CeRu2Ge2 [#139]; r²SCAN; density of states N(E) averaged over approximately E_F ± 0.4 eV 0.737 states/eV per atom; DOS spin polarization near E_F 31.72 %; maximum atom-resolved spin moment 0.845 μ_B; vs observed: ordered moment = 1.98 μB (for Ce, 1.5 K, neutron powder diffraction)
Ti2CoGa [#123], (110)-oriented surface, 9.8 Å thin film; DFT-LDA; density of states N(E) averaged over approximately E_F ± 0.2 eV 1.117 states/eV per atom
Mg2Y3Sc, (101)-oriented film, ~14 Å thick ({301} of the parent tetragonal lattice), outermost Mg replaced by Li; GGA-PBEsol; workfunction 3.11 eV
Sc4CoCu3 [#123], gold on the copper site (AuCu) (site 1 of 2), 1-in-12 replacement; GGA-PBEsol; density of states N(E) averaged over approximately E_F ± 0.4 eV 0.779 states/eV per atom; DOS spin polarization near E_F -0.86 %; maximum atom-resolved spin moment 0.535 μ_B
Pd5ZnP [#123], neutral antisite phosphorus on the zinc sublattice (PZn), 28 atoms/cell; GGA-PBEsol; density of states N(E) averaged over approximately E_F ± 0.4 eV 0.328 states/eV per atom
SrReF6 [#225]; HSE; V/N 20.8 Å³ per atom
BaZnGe [#194], (11-20)-oriented surface, 8.8 Å thin film; HSE (remark: doubtful: this k-mesh is coarse for a metal); ionization energy 3.13 eV
Y4ScAg5 [#123]; GGA-PBEsol; lowest zone-centre optic mode frequency (negative when imaginary) 42.66 cm^-1
CaIrSn [#157], arsenic on the tin site (AsSn), 1-in-9 replacement; r²SCAN; density of states N(E) averaged over approximately E_F ± 0.4 eV 0.443 states/eV per atom
Mg2Y3Au2AgIn [#8]; GGA-PBEsol; density of states N(E) averaged over approximately E_F ± 0.4 eV 0.661 states/eV per atom
Al2SSe2 [#44], (010)-oriented surface, 11.3 Å thin film; DFT-LDA; ionization energy 6.40 eV
PbSi7C2 [#8]; GFN1-xTB (tight binding); density of states N(E) averaged over approximately E_F ± 0.4 eV 0.133 states/eV per atom